First-principles data

- cobalt platinum germanide CoPt7Ge2 (Cm): PBEsol+SOC net moment 0.2 μB per atom
- La2RuAlO6 (R-3): TM net moment 0.1 μB per atom
- vanadium chloride VCl3 (R-3c): AM05 net moment 0.5 μB per atom
- MnCuAl2 intermetallic (P4/mmm): r2SCAN net moment 0.7 μB per atom
- CoPd3 intermetallic (I4/mmm): WC net moment 0.7 μB per atom [experimental value: CoPd3 (alloy, Fm-3m): saturation moment per atom 0.85 μB (magnetic induction)]
- cadmium manganese telluride Cd2MnTe3 (P63mc): PBEsol (remark: not the ground state) net moment 0.8 μB per atom
- Heusler Ni2SnV: PBEsol+SOC net moment 0.2 μB per atom
- CN4Ta3Ti2 (P3m1): SCAN net moment 0.2 μB per atom
- Ni5Cd (P4/mmm): PBEsol net moment 0.4 μB per atom
- RuSF (P3m1): optB86b-vdW net moment 0.2 μB per atom
- CoRh2Ni intermetallic (I-4m2): rMS-RPBEl net moment 0.9 μB per atom
- B2 CoFe, -3% (111) biaxial strain: r²SCAN+SOC net moment 2.4 μB per atom [experimental value: unstrained CoFe (Pm-3m): saturation moment per atom 2.4 μB (nearly complete atomic order)]